First-principles data

Formula, Space group, observed, Functional, Result
Y4AsPSe3, P-6m2, -, DFT (PBEsol), shear modulus (VRH average) 15.08 GPa; polycrystalline Young's modulus (Hill) 41.71 GPa; c11 93.87 GPa; c12 52.81 GPa; c13 33.78 GPa; c33 107.3 GPa
W3Si2Ge4, Fmm2, -, SevenNet-l3i5 (machine-learned potential), shear modulus (VRH average) 92.43 GPa; polycrystalline Young's modulus (Hill) 239.7 GPa; maximum zone-centre phonon frequency ω_max of the modelled cell 374.9 cm-1; WSi2–WGe2 mixing energy (I4/mmm endmembers as reference) 14.59 meV atom⁻¹; VRH Poisson's ratio 0.297; longitudinal sound speed in the polycrystalline material 5.336 km/s
K4NiPdAs4, C2/m, -, PET-OMat-S (machine-learned potential), shear modulus (VRH average) 10.95 GPa; polycrystalline Young's modulus (Hill) 27.49 GPa; maximum zone-centre phonon frequency ω_max of the modelled cell 308.3 cm-1; K2NiAs2–K2PdAs2 mixing energy (Cmcm endmembers as reference) 0.389 meV atom⁻¹; VRH Poisson's ratio 0.255; longitudinal sound speed in the polycrystalline material 3.022 km/s
MgZnAl4O8, F-43m, -, rigid-ion Morse (force field), shear modulus (VRH average) 83.64 GPa; polycrystalline Young's modulus (Hill) 222.6 GPa; maximum zone-centre phonon frequency ω_max of the modelled cell 951.4 cm-1; MgAl2O4–ZnAl2O4 mixing energy (Fd-3m endmembers as reference) 0.031 meV atom⁻¹; VRH Poisson's ratio 0.331; longitudinal sound speed in the polycrystalline material 8.946 km/s
Cd3Mg2ZnTe6, P31m, -, SevenNet-l3i5 (machine-learned potential), shear modulus (VRH average) 12.18 GPa; polycrystalline Young's modulus (Hill) 32.84 GPa; maximum zone-centre phonon frequency ω_max of the modelled cell 219.9 cm-1; CdZnTe2–CdMgTe2 mixing energy (P3m1 endmembers as reference) -0.723 meV atom⁻¹; VRH Poisson's ratio 0.349; longitudinal sound speed in the polycrystalline material 3.286 km/s
Ca12N4AsP3, Pm, -, PET-MAD-S 1.6 (machine-learned potential), shear modulus (VRH average) 42.14 GPa; polycrystalline Young's modulus (Hill) 103.6 GPa; maximum zone-centre phonon frequency ω_max of the modelled cell 501.2 cm-1; Ca3NAs–Ca3NP mixing energy (Pnma endmembers as reference) 1.910 meV atom⁻¹; VRH Poisson's ratio 0.230; longitudinal sound speed in the polycrystalline material 6.551 km/s
ZnSnO3, C2/m, -, SevenNet-0 (machine-learned potential), shear modulus (VRH average) 41.95 GPa; polycrystalline Young's modulus (Hill) 112.2 GPa
HfGeSi2O8, Pmmm, -, MACE-MPA-0 (machine-learned potential), shear modulus (VRH average) 137.6 GPa; polycrystalline Young's modulus (Hill) 344.2 GPa; maximum zone-centre phonon frequency ω_max of the modelled cell 914.5 cm-1; VRH Poisson's ratio 0.251; longitudinal sound speed in the polycrystalline material 8.139 km/s; shear sound speed (polycrystalline) 4.695 km/s
IrPtGe2, Pmn21, -, SevenNet-0 (machine-learned potential), shear modulus (VRH average) 27.48 GPa; polycrystalline Young's modulus (Hill) 77.39 GPa; VRH Poisson's ratio 0.408; longitudinal sound speed in the polycrystalline material 3.616 km/s; shear sound speed (polycrystalline) 1.425 km/s; Θ_D (elastic) 189.5 K
Al4As3P, P-43m, -, GFN1-xTB (tight binding), shear modulus (VRH average) 30.46 GPa; polycrystalline Young's modulus (Hill) 79.59 GPa; maximum zone-centre phonon frequency ω_max of the modelled cell 386.3 cm-1; AlAs–AlP mixing energy (F-43m endmembers as reference) -20.07 meV atom⁻¹; VRH Poisson's ratio 0.306; empirically estimated Vickers hardness 4.600 GPa
AlN, F-43m, "AlN (P63mc): shear modulus = 127 GPa (ceramic, hot pressed, 1% porosity), Young's modulus = 345 GPa (bulk value)", PBEsol+D3, shear modulus (VRH average) 118.3 GPa; polycrystalline Young's modulus (Hill) 297.0 GPa; c11 286.7 GPa; c12 159.7 GPa; c44 179.3 GPa; maximum zone-centre phonon frequency ω_max of the modelled cell 714.3 cm-1
rock-salt PbSe, Fm-3m, "shear modulus = 25.3 GPa (rock salt, ultrasonic sound velocity), Young's modulus = 65.2 GPa (rock salt, ultrasonic sound velocity), C11 = 123.7 GPa (300 K), C12 = 19 GPa (300 K), C44 = 15.53 GPa (cubic, single crystal, 298 K), Poisson's ratio = 0.27 (polycrystal)", DFT (r2SCAN), shear modulus (VRH average) 28.88 GPa; polycrystalline Young's modulus (Hill) 72.93 GPa; c11 125.4 GPa; c12 14.15 GPa; c44 18.01 GPa; VRH Poisson's ratio 0.263
Sc2BiO4Cl, P4/mmm, -, MACE-MPA-0 (machine-learned potential), shear modulus (VRH average) 29.05 GPa; polycrystalline Young's modulus (Hill) 78.28 GPa; c11 153.3 GPa; c12 90.15 GPa; c13 42.69 GPa; c33 127.4 GPa
InGaSc2O6, Cm, -, DFT (PBEsol), shear modulus (VRH average) 47.72 GPa; polycrystalline Young's modulus (Hill) 125.2 GPa; maximum zone-centre phonon frequency ω_max of the modelled cell 696.9 cm-1; VRH Poisson's ratio 0.311; longitudinal sound speed in the polycrystalline material 5.813 km/s; shear sound speed (polycrystalline) 3.042 km/s
Al3InAs2Sb2, Fmm2, -, PET-OMAD-S+D3(BJ) (machine-learned potential), shear modulus (VRH average) 27.95 GPa; polycrystalline Young's modulus (Hill) 72.47 GPa; maximum zone-centre phonon frequency ω_max of the modelled cell 349.5 cm-1; In2AsSb–Al2AsSb mixing energy (P-4m2 endmembers as reference) 1.140 meV atom⁻¹
Zn2Hg2S3Se, Pmm2, -, PET-MAD-S 1.6 (machine-learned potential), shear modulus (VRH average) 21.10 GPa; polycrystalline Young's modulus (Hill) 56.81 GPa; maximum zone-centre phonon frequency ω_max of the modelled cell 295.8 cm-1; VRH Poisson's ratio 0.346; longitudinal sound speed in the polycrystalline material 3.783 km/s; shear sound speed (polycrystalline) 1.835 km/s